Computed values

Task: estimate the r2SCAN+rVV10 result for CoSnSi (F-43m).
Answer: density of states within about 0.2 eV of the Fermi energy 0.407 states/eV per atom, average electron speed at the Fermi level 7.041 10⁵ m/s, direction-averaged Drude plasma frequency 5.844 eV and product of resistivity and electron mean free path, averaged over directions 10.54 10⁻¹⁶ Ω m²

Task: estimate the r2SCAN+D3(BJ) result for HfO<sub>6</sub>Sn<sub>2</sub> (P-31m, No. 162) (+2.4% [0001] uniaxial strain).
Answer: strain energy 3.520 meV atom⁻¹ and σ (uniaxial, tension positive) 3.972 GPa

Q: What does HSE06 give for Ca<sub>6</sub>Se<sub>3</sub>Te<sub>2</sub> (C2/m, No. 12)?
A: The calculated direct gap E<sub>g</sub>,dir is 1.040 eV.

Q: What does mBEEF give for AsI<sub>6</sub>InRb<sub>2</sub> (R3, No. 146) (P = 1 GPa)?
A: The V/N is 42 Å³/atom.

Q: What does AM05 give for Au<sub>2</sub>Sc<sub>3</sub>Sn<sub>3</sub> (P-62m, No. 189)?
A: The V/N is 21 Å³/atom.

As measured, S2W (P63/mmc) has a highest zone-centre phonon of 438.3 cm⁻¹ (powder, 300 K, infrared reflectance).
Task: estimate the rev-vdW-DF2 result for 2H-S<sub>2</sub>W (remark: without LO-TO splitting).
Answer: highest optical phonon frequency at Γ 430 cm^-1

Q: What does GW (G₀W₀@r2SCAN) give for Be2PN3 (Cmc21)?
A: The calculated direct gap E<sub>g</sub>,dir is 6.902 eV.

Task: estimate the PET-OMAD-S (machine-learned potential) result for BaNbNO2 (P4mm).
Answer: G<sub>VRH</sub> 77.35 GPa, VRH Young's modulus 190.2 GPa, elastic modulus C<sub>11</sub> 296.6 GPa, elastic modulus C<sub>12</sub> 106.4 GPa, elastic modulus C<sub>13</sub> 76.20 GPa and elastic modulus C<sub>33</sub> 104.7 GPa

Task: estimate the PBEsol result for Ag2ZnSiTe4 (I-4) (remark: doubtful).
Answer: average high-frequency dielectric constant 11.64 and long-wavelength index of refraction (isotropic average) 3.412

In the lab, CuGaS2 (I-42d) shows a band gap of 2.43 eV (chalcopyrite).
Q: What does MGGAC give for chalcopyrite CuGaS<sub>2</sub> (I-42d, No. 122)?
A: The calculated direct gap E<sub>g</sub>,dir is 1.651 eV.

Task: estimate the r2SCAN result for Sr2AgO2Br (R-3m).
Answer: V/N 23 Å³/atom

Task: estimate the HSE06 result for Al<sub>4</sub>CoCu<sub>2</sub>Ir (Cmm2, No. 35).
Answer: density of states within about 0.2 eV of the Fermi energy 0.059 states/eV per atom

Q: What does WC give for IrMo<sub>2</sub>Zn (P4/mmm, No. 123) (lattice fixed to that of Fe<sub>2</sub>IrZn)?
A: The density of states within about 0.2 eV of the Fermi energy is 0.730 states/eV per atom and the average electron speed at the Fermi level is 4.358 10⁵ m/s.

Q: What does SG4 give for RbTaF6 (Fm-3m) (+1% uniaxial strain along [001])?
A: The strain energy is -0.039 meV atom⁻¹ and the σ (uniaxial, tension positive) is 0.272 GPa.

Q: What does HSE06+D3(BJ) give for H2SeCl (P1) (at 2 GPa) (remark: without LO-TO splitting)?
A: The highest optical phonon frequency at Γ is 2458 cm^-1.

Task: estimate the SevenNet-l3i5 (machine-learned potential) result for B<sub>3</sub>Ba<sub>4</sub>LiN<sub>6</sub> (Im-3m, No. 229).
Answer: V/N 18 Å³/atom

Task: estimate the WC result for Ba<sub>2</sub>PtSr<sub>3</sub> (C2/m, No. 12).
Answer: density of states within about 0.4 eV of the Fermi energy 0.838 states/eV per atom

Q: What does HSE06 give for ScHfB4 (Immm)?
A: The calculated E<sub>gap</sub> is 0.0 eV.

Task: estimate the r2SCAN result for AgGaTe<sub>4</sub>Zn<sub>2</sub> (I-42m, No. 121).
Answer: enthalpy of formation -0.4 eV per atom

Task: estimate the r2SCAN+rVV10 result for AsI<sub>2</sub>PTe<sub>2</sub> (Pm, No. 6) (remark: doubtful: it includes the strain energy of another functional's geometry).
Answer: mixing energy relative to TeAsI and TePI in the P3m1 structure -0.64 meV atom⁻¹

Q: What does HSE06 give for Cd<sub>2</sub>HfO<sub>4</sub> (Cmmm, No. 65)?
A: The calculated E<sub>gap</sub> is 2.9 eV.

Task: estimate the r2SCAN result for La<sub>2</sub>Pt<sub>3</sub>Si (Pmm2, No. 25).
Answer: K<sub>0</sub> 110 GPa

Q: What does PET-OMAD-S (machine-learned potential) give for AgPbRhS<sub>4</sub> (Imma, No. 74)?
A: The V/N is 21 Å³/atom.

Q: What does HSE06 give for Ag<sub>3</sub>Sb<sub>11</sub> (Cm, No. 8)?
A: The calculated E<sub>gap</sub> is 0.9 eV.

Task: estimate the HSE06 result for Si<sub>2</sub>WZr<sub>3</sub> (Fmm2, No. 42).
Answer: V/N 18 Å³/atom

Task: estimate the r2SCAN result for HfO (P-62m, No. 189).
Answer: D<sub>calc</sub> 12.98 g/cm^3, mean NN distance 2.161 Å, unit-cell parameter a 5.209 Å, c-axis lattice parameter 3.176 Å and average distance from the Hf site to its first coordination shell 2.216 Å

Q: What does PBEsol give for Co<sub>4</sub>CuNi (F-43m, No. 216) (remark: without LO-TO splitting)?
A: The highest optical phonon frequency at Γ is 449 cm^-1.

Q: What does PBEsol give for PtSnZr (F-43m, No. 216) (-3% [001] uniaxial strain)?
A: The V/N is 21 Å³/atom.

Q: What does PET-OMat-S (machine-learned potential) give for GaNiZn (Imma, No. 74)?
A: The frequency of the lowest Γ-point optical mode (negative values denote imaginary frequencies) is 98.70 cm^-1.

Q: What does r2SCAN give for ScGe (Cmcm) (+1.6% biaxial strain in the (001) plane)?
A: The density of states within about 0.2 eV of the Fermi energy is 0.465 states/eV per atom, the average electron speed at the Fermi level is 4.793 10⁵ m/s, the strain energy is 6.281 meV atom⁻¹ and the average in-plane stress (tensile positive) is 3.106 GPa.

Task: estimate the r2SCAN+D3(BJ)-ATM result for F<sub>4</sub>Pd (Fdd2, No. 43) (+2.4% (001) biaxial strain, out-of-plane dimension fixed) (remark: doubtful).
Answer: static dielectric constant 5

Task: estimate the PET-OMat-S (machine-learned potential) result for Ga2AlNAs2 (Cm).
Answer: enthalpy of formation -0.3 eV per atom